Simulation summary

formula; space group; case; theory; remark; result; lab value
VP2S6; R3, rhombohedral; two-dimensional crystal, 2L; LDA; -; net magnetic moment 0.1 μB/atom; -
SrSc2In3(101) slab; P4/mmm, tetragonal; thickness t = 13.8 Å; HSE06; -; density of states within about 0.2 eV of the Fermi level 0.516 states/eV per atom; -
Y4C2Te; P21/m; Se substituting for Te, 1 in 4; LDA; doubtful: it includes the strain energy of another functional's geometry; substitution energy -0.8 eV; -
Hf4RhCu; P4/mmm; neutral Rh-on-Hf antisite (next to 9 Hf and 4 Rh), 24-atom cell; mBEEF; -; density of states within about 0.4 eV of the Fermi level 0.728 states/eV per atom; -
kesterite CZTS; -; point defect Si(Zn), sublattice concentration 1/4; PBEsol; doubtful; substitution energy 1.9 eV; -
Ru5Ir; P-62m, hexagonal; -; r²SCAN+SOC; -; density of states within about 0.2 eV of the Fermi level 0.758 states/eV per atom; -
Ni9Ga2As; P4/mmm, tetragonal; neutral point defect Ni(Ga), periodic cell with 48 atoms; r2SCAN; -; "density of states within about 0.4 eV of the Fermi level 0.700 states/eV per atom; spin polarisation near the Fermi level -40.79 %; net spin moment of the cell 9.743 μB; largest spin moment on one atom 1.012 μB"; -
HgZn4S3Te2(11-20) slab; R3m, rhombohedral; thickness t = 4.1 Å; PBEsol; -; electron affinity 3.5 eV; -
PdNi3GeSi; P3m1; -; r²SCAN-L; -; density of states within about 0.2 eV of the Fermi level 0.558 states/eV per atom; -
AlBP2(100) slab; Pmn21, orthorhombic; thickness t = 12.1 Å; r2SCAN; -; ionization energy 5.4 eV; -
Mg5ZnIn2; C2/m, monoclinic; point defect Pb(In), sublattice concentration 1/8; r2SCAN; -; substitution energy 0.2 eV; -
Mo2VReTe8; Imm2, orthorhombic; neutral point defect Va(Te) (site 4 of 4), vs. pure elements, 24 atoms/cell; r2SCAN; doubtful: it includes the strain energy of another functional's geometry; formation energy 1.5 eV; -
Ca2Rh3PtSn4; P-4m2, tetragonal; -; r2SCAN; -; "lattice constant a 4.365 Å; lattice constant c 11.21 Å"; -
SrHgPb(11-20) slab; P63mc, hexagonal; thickness t = 10.0 Å; PBEsol; -; work function 3.4 eV; -
Sr2Au4Zn3Ga; P-4m2, tetragonal; neutral point defect Va(Zn) (4-fold site), periodic cell with 30 atoms; r2SCAN; -; density of states within about 0.4 eV of the Fermi level 0.420 states/eV per atom; -
rhombohedral bismuth; R-3m, rhombohedral; -; PET-OMAD-S (machine-learned potential); -; volume 34 Å³/atom; volume = 35.39 Å³/atom (diffraction)